DFT results

With MACE-MPA-0 (machine-learned potential), we obtain for neutral antisite tin on the ruthenium sublattice ($\mathrm{Sn_{Ru}}$) in Heusler Ru$_2$FeSn (32-atom cell, from the pure elements) an E$_{form}$ of 1.88 eV.
With PBEsol0, we obtain for sulfur-site arsenic ($\mathrm{As_{S}}$) (7-fold site) in Cs$_2$S$_3$ [No. 36] (16.7% As) a theoretical E$_{LUMO}$ − E$_{HOMO}$ of 2.003 eV, a total magnetization of the cell of 1 μ_B and a maximum site-projected spin moment of 0.303 μ_B.
With LDA, we obtain for Al3InAs4 [P-43m] an atomic volume of 23.5 A^3/atom.
Calculations on a neutral native nickel interstitial ($\mathrm{Ni_{i}}$) in tau-Ni$_{23}$B$_6$ (29-atom cell) with GGA-PBE yield a largest displacement of a host atom of 0.133 Å.
Calculations on Al substituting for Si (next to 2 Ge, 3 Si, 2 V and 3 W) in VW2Ge3Si3 [Cm] (1 in 9) with GGA-PBE (remark: doubtful: it includes the strain energy of another functional's geometry) yield an energy of substitution of 0.14 eV.
With MACE-MPA-0 (machine-learned potential), we obtain for InGa$_4$As$_5$ [No. 160] a bulk modulus K of 58 GPa.
With GGA-PBEsol, we obtain for a (110) thin film of Cu (about 10 Å thick, with Fe for the outermost Cu) an E$_{vac}$ − E$_F$ of 4.04 eV.
With LDA, we obtain for ScAlIn$_2$O$_6$ [No. 8] an atomic volume of 11.6 A^3/atom.
Calculations on LaIr$_2$As$_2$ [No. 129] with PW91 (remark: doubtful: it includes the strain energy of another functional's geometry) yield a formation energy of -0.77 eV atom⁻¹.
With r²SCAN, we obtain for dhcp Co (0001) (9.9 Å film) an E$_{vac}$ − E$_F$ of 5.06 eV. In experiments on Co (hcp, P63/mmc), the work function is 5.1 eV ((0001) face, 300 K, photoemission).
With GGA-PBE, we obtain for the (010) surface of Sc3Al2N5 [Immm] (6.6 Å film) an avg. NN distance r$_{NN}$ of 2.118 Å, a distance between the top and bottom atomic planes of the slab of 4.435 Å and a minimum nearest-neighbour distance of 2.075 Å.
Calculations on a 2D slab of Bi$_2$Sb$_4$Se$_6$Te$_3$ [No. 12] (1 layer) with r²SCAN yield a valence band maximum below the vacuum level of 5.61 eV.
Calculations on oxygen-site nitrogen ($\mathrm{N_{O}}$) (next to 2 Nb) in K$_2$SbNbO$_6$ [No. 38] (8.33% N) with LDA yield a theoretical E$_{LUMO}$ − E$_{HOMO}$ of 0.000 eV.
With GGA-PBE, we obtain for KPb [No. 123] an atomic volume of 36.2 A^3/atom. In experiments on KPb (I41/acd), the volume is 39.21 Å³/atom (diffraction).
Calculations on CsKZnS2O6 [R3m] with SevenNet-0 (machine-learned potential) yield a bulk modulus K of 37 GPa.
With GGA-PBE, we obtain for Y$_4$Ta$_2$Nb$_2$O$_{15}$N [No. 1] a maximum site-projected spin moment of 0.480 μ_B.
With GGA-PBEsol, we obtain for a neutral sulfur vacancy defect ($\mathrm{Vac_{S}}$) (site 2 of 3) in Mo$_2$S$_3$Se [No. 156] (24-atom cell, from the pure elements) (remark: doubtful: it includes the strain energy of another functional's geometry) an E$_{form}$ of 3.20 eV.
With GGA-PBEsol, we obtain for HfTiN$_2$ [No. 187] an electronic DOS in a window of about ±0.4 eV centered on the Fermi energy of 0.278 states/eV per atom.
Calculations on barium-site calcium ($\mathrm{Ca_{Ba}}$) in BaCuRuAs$_2$ [No. 119] (1 in 5) with PET-OMat-S (machine-learned potential) yield an energy of substitution of 0.58 eV.
With GGA-PBEsol, we obtain for HfSiO$_4$ [No. 65] a theoretical lowest direct band-gap energy E$_{dir}$ of 1.599 eV.
Calculations on In$_3$Ga$_3$AlBN$_8$ [No. 8] with HSE03 (remark: doubtful: it includes the strain energy of another functional's geometry) yield an E$_{mix}$ (ref. In$_3$Ga$_3$Al$_2$N$_8$ and In$_3$Ga$_3$B$_2$N$_8$, both Cm) of 43.77 meV per atom.
With GGA-PBEsol, we obtain for δ-WN (11-20) (5.7 Å film) a γ$_{surf}$ of 2.02 J/m2.
With PET-OMat-S (machine-learned potential), we obtain for Tl$_3$InS$_4$ [No. 97] a formation energy of -0.18 eV atom⁻¹.
Calculations on LaIrGe$_3$ (100) [No. 107] (4.4 Å film) with optB88-vdW yield an E$_{vac}$ − E$_F$ of 4.25 eV.